First-principles data

fcc Ni, substitutional Au (Au_Ni), 1 out of 27 / PBEsol / unit-cell parameter a 3.492 Å / average distance from the dopant site to its 12 nearest neighbors 2.523 Å / relative change in mean atomic volume 2.594 %
In6PN5 in P31m, (10-10) surface, 16.4 Å film / HSE06 / E_vac − E_CBM 4.42 eV
Al2GaP3 in P3m1, (11-20) surface, 7.7-Å-thick slab / PBEsol / E_vac − E_CBM 4.40 eV
Sn3SrBa2O9 in P-3m1 / PBE+D3(BJ) / harmonic mean of the directional hole effective masses 1.019 m0 / BaSnO3–SrSnO3 mixing energy (Pm-3m endmembers as reference) 1.322 meV per atom
RbCsB2C14 in Imm2 / revPBE+D3(BJ) / average volume per atom 14.4 Å3/atom
hexagonal WSi2, (0001) surface, 8.8-Å-thick slab / r²SCAN / γ_surf 2.04 J/m²
Heusler Rh2MnGe in Fm-3m, (110) surface, 8.5-Å-thick slab / r²SCAN (remark: doubtful: it includes the strain energy of another functional's geometry) / γ_surf 1.53 J/m²
Li4NF in I41/a, neutral F-site vacancy (V_F), periodic cell with 24 atoms / PBE+D3(BJ) / total magnetic moment per cell 1 Bohr magnetons / largest atomic spin magnetic moment 0.029 Bohr magnetons
Nb2Ti2CN3 in I4/mmm / PBE / calculated band gap 0.00 eV
t-ZrO2 / rigid-ion Morse (force field) (remark: doubtful: this method may have relaxed the cell to another structure than the given one) / average volume per atom 11.0 Å3/atom [experimental value: volume = 11.13 Å³/atom (diffraction)]
Cu2PBr in R3m / PET-MAD-S 1.6 (machine-learned potential) / C44 19.15 GPa / polycrystalline Poisson's ratio ν (Hill average) 0.386 / longitudinal wave velocity of the polycrystalline aggregate 3.953 km/s / transverse elastic wave velocity in the polycrystal 1.704 km/s / θD from elastic constants 212.9 K
cuprite (Cu2O), (111) surface, 9.8-Å-thick slab / PBE / VBM depth below vacuum 4.81 eV [experimental value: ionisation energy = 5.78 eV ((111) face, 90 K, 6 eV laser photoemission)]
luzonite-type In0.25Ga0.75N / GFN1-xTB (tight binding) / G_Hill 45.05 GPa / Young's modulus (Voigt–Reuss–Hill average) 116.4 GPa / InN–GaN mixing energy (F-43m endmembers as reference) -50.88 meV per atom / polycrystalline Poisson's ratio ν (Hill average) 0.292 / Vickers hardness (empirical model) 6.803 GPa / longitudinal wave velocity of the polycrystalline aggregate 5.184 km/s
VTiO4 in Pmn21, (100) surface, 5.6-Å-thick slab / PBEsol / γ_surf 0.26 J/m²
cubic K3Sb, (110) surface, 14.5-Å-thick slab / optB88-vdW / E_vac − E_CBM 1.62 eV [experimental value: K3Sb (cubic, Fm-3m): electron affinity = 0.9 eV (p-type)]
ordered Hf0.6Zr0.4N in R-3m, neutral Hf antisite on the Zr site (Hf_Zr), periodic cell with 30 atoms / PBEsol / average nearest-neighbor outward relaxation at the defect site -0.030 Å / largest displacement of a host atom 0.032 Å
SnPbSc2O6 in R3, Ti on the Sc site (Ti_Sc) (site 1 of 2), 1 out of 6 / r²SCAN (remark: doubtful: it includes the strain energy of another functional's geometry) / energy of substitution 1.80 eV
GaCoNa2O4 in C2/m, (010) surface, 7.3-Å-thick slab / PBEsol / E_vac − E_CBM 3.33 eV
Co2Cu in I4/mmm / r²SCAN (remark: doubtful: it includes the strain energy of another functional's geometry) / heat of formation 0.11 eV per atom
Zn6Mg6S5ClSe6 in Cm, well-separated dopants / PBEsol (remark: doubtful: it includes the strain energy of another functional's geometry) / energy of the pair relative to the two isolated defects 0.119 eV
face-centered cubic Au, (311) surface, 8.6-Å-thick slab / r²SCAN+D4 (remark: doubtful: it includes the strain energy of another functional's geometry) / γ_surf 1.28 J/m² [experimental value: Au (fcc, Fm-3m): mean surface energy = 1.4 J/m²]
L12 Cu3Pd in Pm-3m, (111) surface, 4.3-Å-thick slab / PW91 (remark: doubtful: it includes the strain energy of another functional's geometry) / γ_surf 1.62 J/m²
ordered InAs0.5Sb0.5 in P3m1, (11-20) surface, 4.4-Å-thick slab / PBE+D3(BJ) / VBM depth below vacuum 5.15 eV
Si in P-1, neutral Si vacancy (site 1 of 4), 32-atom cell, from the pure elements / PBE (remark: doubtful: it includes the strain energy of another functional's geometry) / ΔEf 2.52 eV
AgHF2 in R-3m, neutral Ag-site vacancy (V_Ag), periodic cell with 52 atoms / PBE0 / total magnetic moment per cell 1 Bohr magnetons / largest atomic spin magnetic moment 0.085 Bohr magnetons
Hf2ZrSnO8 in Fmm2, neutral Sn interstitial, 24-atom cell / PBEsol (remark: doubtful: it relaxed to a cell whose proportions differ from the given one's by over 8%) / calculated widest DOS gap near the Fermi level EF 0.456 eV / calculated HOMO-LUMO gap 0.217 eV
InGa2As2Sb in P3m1, (11-20) surface, 4.2 Å film / LDA (remark: doubtful: it includes the strain energy of another functional's geometry) / γ_surf 0.54 J/m²
CsCl-type IrGa in Pm-3m, Si substituting for Ga, 1 in 16 / PBE / calculated HOMO-LUMO gap 0.000 eV
MgZn3O4 in Pmm2, N substituting for O (next to 2 Mg and 2 Zn), 25% N / LDA+U (remark: doubtful) / total magnetic moment per cell 0.001 Bohr magnetons / largest atomic spin magnetic moment 0.000 Bohr magnetons
GeSi2N4 in P21/m, (010) surface, 4.4-Å-thick slab / HSE06@PBE / calculated band gap 1.91 eV
Sc2YN3 in I4/mmm / r²SCAN / unit-cell parameter a 3.302 Å / unit-cell edge length c 13.91 Å
InGaO3 in R3c, (11-20) surface, 7.9-Å-thick slab / HSE06@PBE / VBM depth below vacuum 8.09 eV